## MoTe8W3 (space group Pm), neutral Te vacancy (site 8 of 8), 24 atoms/cell
optB88-vdW results
N(E) within ~0.4 eV of E_F: 0.358 states/eV per atom

## CuPt-ordered AlAs2Ga(11-20), film thickness 10.1 Å
DFT-PBEsol results
ionization potential (IP): 5.2 eV

## MoSe4W (space group Pmma), two-dimensional (2D) nanosheet, 1 ML
HSEsol results
remark: doubtful: the step to a band edge, which was taken from another method's bands, may not hold here
calculated band gap: 2.1 eV
observed: Mo0.5W0.5Se2 (monolayer, P63/mmc): optical gap 1.65 eV (monolayer, 12 K, photoluminescence)

## Ge2Si6Ti5W3 (space group Pmm2)
PET-OMAD-S (machine-learned potential) results
formation energy from the elements: -0.4 eV per atom